DFT results

Formula	Space group	System	Method	Remark	Result	measured
Al4InN2As3	R3m	-	DFT (PBEsol)	-	cell volume per atom 18 Å³ per atom	-
CoTaSi	Cmcm	-	r2SCAN meta-GGA	-	cell parameter a 3.554 Å; cell parameter along the b axis 9.039 Å; lattice parameter c 4.885 Å; density 11.34 g/cm³; mean nearest-neighbour distance 2.379 Å	-
AlLa2SrO	P4/mmm	-	HSE06 hybrid DFT	-	formation energy per atom -1.3 eV/atom	-
L12 Rh3Ti	-	+1.5% [001] uniaxial strain	DFT (PBEsol)	-	minimum optical phonon frequency ω_min at the Γ point (imaginary modes negative) 166.8 cm⁻¹	-
ZnNiPdCa2	Imm2	-	vdW-DF-cx	-	cell volume per atom 20 Å³ per atom	-
AlZn2Cu3	Cmmm	-	DFT (PBEsol)	-	cell volume per atom 12 Å³ per atom	-
PtB	P6_3/mmc	-	rev-vdW-DF2	-	average DOS within approximately ±0.2 eV of the Fermi level 0.452 states/eV per atom; ⟨vF⟩ 5.417 10⁵ m/s	-
PtAl3Mo2W2	Cmm2	-	DFT (PBEsol)	-	minimum optical phonon frequency ω_min at the Γ point (imaginary modes negative) -61.36 cm⁻¹	-
Cs2SI3ClBr2	Fmm2	-	r2SCAN meta-GGA	-	cell volume per atom 39 Å³ per atom	-
MoP	P-6m2	+1.6% uniaxial strain along [1-100]	DFT-LDA	-	minimum optical phonon frequency ω_min at the Γ point (imaginary modes negative) 410.1 cm⁻¹	-
Fe5W3	P4/mmm	-	r2SCAN-L	-	net spin moment 1.2 Bohr magnetons per atom	-
AlRu3Ti2	P4/mmm	+1.2% (001) biaxial strain	HSE06 hybrid DFT	doubtful	average DOS within approximately ±0.2 eV of the Fermi level 0.322 states/eV per atom	-
GaNb2C MAX phase	-	+1.5% (0001) biaxial strain	r2SCAN meta-GGA	-	out-of-plane strain ε⊥ for the (0001) orientation -1.444 %	-
post-perovskite SnCaO3	-	-	r2SCAN meta-GGA	-	Hill shear modulus 79.01 GPa; E_Hill 201.6 GPa; VRH Poisson's ratio 0.276; longitudinal sound velocity vl (polycrystalline) 6.750 km s⁻¹; shear sound speed (polycrystalline) 3.756 km s⁻¹	SnCaO3 (Pnma): shear modulus = 89.3 GPa (powder, ultrasonic interferometry); SnCaO3 (orthorhombic, Pnma): longitudinal speed of sound = 6.97 km/s (polycrystal), transverse speed of sound = 4.02 km/s (polycrystal)
SnH3Cl	Cmc2_1	at 4 GPa	DD-r2SCANH	-	calculated VBM–CBM gap 6.7 eV	-
Sc2STeSe	P2/m	-	r2SCAN+rVV10	-	⟨d⟩ from the Sc site to its 6 NNs 2.727 Å	-
VTe2	P-3m1	-	r2SCAN+SOC	-	average DOS within approximately ±0.2 eV of the Fermi level 0.727 states/eV per atom; maximum site-projected spin moment 1.663 Bohr magnetons; largest absolute orbital contribution to an atom's magnetic moment 0.054 Bohr magnetons	-
Sr2Ag3AuAl6	P-6m2	-	DFT (PBEsol)	-	cell volume per atom 20 Å³ per atom	-
Zr3HfSe6Te2	P3m1	-	rVV10	without LO-TO splitting	ω_max(Γ) 241 cm⁻¹	-
MgSr2Se3	Immm	-	PET-MAD-S 1.6 (machine-learned potential)	-	Hill shear modulus 30.13 GPa; E_Hill 75.21 GPa; VRH Poisson's ratio 0.248; longitudinal sound velocity vl (polycrystalline) 4.516 km s⁻¹; shear sound speed (polycrystalline) 2.613 km s⁻¹; elastic-constant Debye temperature TD 286.5 K	-
GaIn3PSb3	Pm	[001], [010] shear strain component = +1.5%	r2SCAN meta-GGA	without LO-TO splitting	ω_max(Γ) 284 cm⁻¹	-
Al7P4As3	R3	-	DFT (PBEsol)	-	⟨ε∞⟩ 8.824; isotropically averaged refractive index n(λ → ∞) 2.970	-
Ag5Rb	P6/mmm	-	DFT (PBEsol)	without LO-TO splitting	ω_max(Γ) 185 cm⁻¹	-
Pd3Mo	I4/mmm	-	r2SCAN meta-GGA	without LO-TO splitting	ω_max(Γ) 222 cm⁻¹	-